Computed values

crystal & space group & theory & mean atomic volume [Å3/atom] & experiment \\
\hline
B4In2Sc3 & P-3m1 & DFT (r2SCAN) & 14.4 & - \\
Rh4VZn5 & Cmmm & DFT (r2SCAN) & 13.4 & - \\
Nd2CoNiSi2 & P-4m2 & r2SCAN+rVV10 & 18.9 & - \\
FeMnNiSi & F-43m & DFT (r2SCAN) & 11.2 & - \\
O6Pb2TiZr & P4mm & hybrid DFT (HSE06) & 13.8 & - \\
O6P4 & P2_1/m & r2SCAN+rVV10 & 14.9 & volume = 16.60 Å³/atom (diffraction) \\
C2FeSm & Amm2 & DFT (r2SCAN) & 13.1 & - \\
Ba4Fe6O12Te & I-43m & r2SCAN+U+rVV10 & 21.2 & - \\